HfOS in P213, P substituting for S, 1 in 8
functional: DFT (PBEsol)
unit-cell edge length a: 5.634 angstrom
mean dopant-site bond length (CN = 11): 2.908 angstrom
change in average atomic volume: 0.269 %

SrZn2As2 in P-3m1
functional: DFT (PBEsol)
unit-cell edge length a: 4.188 angstrom
length of lattice vector c: 7.192 angstrom
density ρ: 5.597 g cm⁻³
mean nearest-neighbour (NN) spacing: 2.639 angstrom
mean interatomic distance between arsenic and its 4 nearest neighbouring atoms: 2.538 angstrom
observed: a = 4.223, c = 7.268 Å (powder X-ray diffraction)

cubic Mn in No. 225
functional: DFT (PBE)
remark: doubtful
unit-cell edge length a: 3.508 angstrom
density ρ: 8.451 g cm⁻³
mean nearest-neighbour (NN) spacing: 2.481 angstrom
shortest nearest-neighbor distance: 2.481 angstrom
observed: Mn (α, I-43m): density 7.43 g/cm³ (298 K)

rhombohedral NiFe intermetallic in No. 166
functional: DFT (PBEsol)
unit-cell edge length a: 2.470 angstrom
length of lattice vector c: 12.21 angstrom
density ρ: 8.845 g cm⁻³
mean nearest-neighbour (NN) spacing: 2.470 angstrom
shortest nearest-neighbor distance: 2.470 angstrom
observed: NiFe (tetrataenite, P4/mmm): density 8.275 g/cm³ (calculated from cell)

monoclinic In2Ga2AlAs5 (indium gallium aluminum arsenide) in No. 8
functional: DFT (PBEsol)
unit-cell edge length a: 21.49 angstrom
unit-cell parameter b: 4.128 angstrom
length of lattice vector c: 5.830 angstrom
density ρ: 5.139 g cm⁻³
mean nearest-neighbour (NN) spacing: 2.490 angstrom
lattice angle β of the conventional cell: 105.7 degrees

CdAl2Se4 in C2
functional: DFT (r2SCAN)
unit-cell edge length a: 8.232 angstrom
unit-cell parameter b: 10.76 angstrom
length of lattice vector c: 5.822 angstrom
density ρ: 4.392 g cm⁻³
mean nearest-neighbour (NN) spacing: 2.436 angstrom
mean interatomic distance between cadmium and its 4 nearest neighbouring atoms: 2.662 angstrom
observed: CdAl2Se4 (tetragonal, chalcopyrite type, I-4): density 4.5 g/cm³ (experimental)

monoclinic HfMgSi2O7 in No. 5, Au at the Mg position, 1 out of 4
functional: DFT (PBE)
unit-cell edge length a: 6.692 angstrom
unit-cell parameter b: 8.542 angstrom
length of lattice vector c: 4.766 angstrom
mean dopant-site bond length (CN = 6): 2.445 angstrom
change in average atomic volume: 2.131 %

zinc-blende GaP in F-43m
functional: DFT (PBEsol)
unit-cell edge length a: 5.436 angstrom
density ρ: 4.165 g cm⁻³
mean nearest-neighbour (NN) spacing: 2.354 angstrom
mean interatomic distance between phosphorus and its 4 nearest neighbouring atoms: 2.354 angstrom
observed: a = 5.45 Å (zincblende, table headed low temperature), density 4.129 g/cm³ (zincblende)

trigonal Sn2Pb3Si3 (tin lead silicide) in No. 156
functional: DFT (LDA)
unit-cell edge length a: 4.358 angstrom
length of lattice vector c: 14.47 angstrom

monoclinic Mg2CdZnO4 (magnesium cadmium zinc oxide) in No. 8
functional: DFT (PBE)
unit-cell edge length a: 12.26 angstrom
unit-cell parameter b: 3.367 angstrom
length of lattice vector c: 5.864 angstrom
density ρ: 4.521 g cm⁻³
mean nearest-neighbour (NN) spacing: 2.021 angstrom
lattice angle β of the conventional cell: 118.2 degrees

monoclinic GaAlPAs in No. 8
functional: DFT (PBEsol)
unit-cell edge length a: 6.807 angstrom
unit-cell parameter b: 3.930 angstrom
length of lattice vector c: 6.811 angstrom
density ρ: 3.916 g cm⁻³
mean nearest-neighbour (NN) spacing: 2.387 angstrom
mean interatomic distance between gallium and its 4 nearest neighbouring atoms: 2.405 angstrom

trigonal Al2Cu intermetallic in No. 164
functional: DFT (PBEsol)
unit-cell edge length a: 2.834 angstrom
length of lattice vector c: 6.180 angstrom
density ρ: 4.541 g cm⁻³
mean nearest-neighbour (NN) spacing: 2.550 angstrom
shortest nearest-neighbor distance: 2.550 angstrom
observed: Al2Cu (I4/mcm): density 4.35 g/cm³

Cr2F3Cl3 in R3
functional: rev-vdW-DF2
unit-cell edge length a: 5.600 angstrom
length of lattice vector c: 15.37 angstrom
density ρ: 3.191 g cm⁻³
mean nearest-neighbour (NN) spacing: 2.103 angstrom
average spacing between adjacent layers: 5.122 angstrom

B2 GaNi in No. 221, Pb at the Ga position, 1 out of 16
functional: DFT (PBE)
unit-cell edge length a: 2.950 angstrom
mean dopant-site bond length (CN = 8): 2.680 angstrom
change in average atomic volume: 3.270 %

corundum-type Ga2O3
functional: DFT (r2SCAN)
unit-cell edge length a: 4.998 angstrom
length of lattice vector c: 13.47 angstrom
density ρ: 6.407 g cm⁻³
mean nearest-neighbour (NN) spacing: 1.932 angstrom
shortest nearest-neighbor distance: 1.932 angstrom
observed: a = 4.982, c = 13.433 Å (α (corundum)), density 6.46 g/cm³ (α)

rhombohedral Zr4HfCN4 in No. 160, P at the N position (site 4 of 4), 25% P-doped
functional: DFT (PBEsol)
unit-cell edge length a: 3.300 angstrom
length of lattice vector c: 41.45 angstrom
mean dopant-site bond length (CN = 6): 2.616 angstrom
change in average atomic volume: 9.464 %